Computed values

Q: What does SevenNet-0 (machine-learned potential) give for CaOsO4 (I41/a)?
A: The bulk modulus K is 78 GPa.

Task: estimate the HSE06 result for Mg2RuIn3 (R-3m).
Answer: bulk modulus K 79 GPa

Q: What does PBEsol give for ScZrNi2 (Amm2)?
A: The bulk modulus K is 127 GPa.

Q: What does PBEsol give for TiMoPtAl (Pmmm)?
A: The bulk modulus K is 202 GPa.

Task: estimate the PBEsol result for YZrB4 (P6/mmm).
Answer: bulk modulus K 208 GPa

Q: What does PBEsol give for CaMg2Se2S (Imm2)?
A: The bulk modulus K is 62 GPa.

Q: What does PBEsol give for Ga3Al2BAs6 (P3m1)?
A: The bulk modulus K is 76 GPa.

Task: estimate the PBEsol result for ordered Cd0.125Hg0.5Zn0.375Se (R3m).
Answer: bulk modulus K 55 GPa

Q: What does HSE06+D3(BJ) give for TaReS3Te (P3m1)?
A: The bulk modulus K is 69 GPa.

Q: What does PET-MAD-S 1.6 (machine-learned potential) give for NaBiSeTe (R3m)?
A: The bulk modulus K is 32 GPa.

Q: What does PBEsol give for ordered BaSi0.75Ge0.25O3 (P1)?
A: The bulk modulus K is 59 GPa.

Q: What does PBEsol give for MgTiO3 (Cmc21)?
A: The bulk modulus K is 165 GPa.
In the lab, MgTiO3 (R-3) shows a bulk modulus of 161 GPa (single crystal, high-pressure single-crystal X-ray diffraction).

Task: estimate the PET-OMAD-S (machine-learned potential) result for chalcopyrite MgSiAs2.
Answer: bulk modulus K 60 GPa

Task: estimate the PBEsol result for Be2Si2P3Bi (C2).
Answer: bulk modulus K 83 GPa

Q: What does SevenNet-0 (machine-learned potential) give for In3Al2SbTe6 (C2/m)?
A: The bulk modulus K is 32 GPa.

Task: estimate the LDA result for MgCu2Zn (Fm-3m).
Answer: bulk modulus K 117 GPa

Task: estimate the PET-OMAD-S (machine-learned potential) result for YZrP2 (R-3m).
Answer: bulk modulus K 116 GPa

Q: What does PET-OMAD-S (machine-learned potential) give for MgRhCuGa (F-43m)?
A: The bulk modulus K is 130 GPa.

Q: What does PBEsol give for TiFeCuIn (F-43m) (remark: not the ground state)?
A: The bulk modulus K is 139 GPa.

Task: estimate the PET-MAD-S 1.6 (machine-learned potential) result for WSe3 (P21/c) (remark: doubtful).
Answer: bulk modulus K 65 GPa

Q: What does PBEsol give for ordered Hf0.5Zr0.5TaGe (I4mm)?
A: The bulk modulus K is 165 GPa.

Task: estimate the r2SCAN result for Ra2LaPO6 (Fm-3m).
Answer: bulk modulus K 147 GPa

Q: What does PET-OMat-S (machine-learned potential) give for ZrTaNb (P3m1)?
A: The bulk modulus K is 135 GPa.

Task: estimate the PET-OMAD-S+D3(BJ) (machine-learned potential) result for YSc3S6 (Cm).
Answer: bulk modulus K 45 GPa

Task: estimate the PET-OMat-S (machine-learned potential) result for TlSeS (P21/c).
Answer: bulk modulus K 19 GPa

Task: estimate the Stillinger-Weber (force field) result for Cd3ZnS3Te (P3m1).
Answer: bulk modulus K 70 GPa

Q: What does LDA give for In2GaAsSb2 (I-4m2)?
A: The bulk modulus K is 53 GPa.

Task: estimate the PET-OMat-S+D3(BJ) (machine-learned potential) result for Sr2SnI6 (C2/m).
Answer: bulk modulus K 13 GPa

Task: estimate the PBEsol result for Sn4C5 (I4/m).
Answer: bulk modulus K 114 GPa

Q: What does PET-OMat-S (machine-learned potential) give for W2Ru3Pt3 (P-6m2)?
A: The bulk modulus K is 291 GPa.

Q: What does MACE-MPA-0 (machine-learned potential) give for K2BeO2 (I4/mmm)?
A: The bulk modulus K is 31 GPa.

Task: estimate the HSE06 result for RhGaS (Pmn21).
Answer: bulk modulus K 124 GPa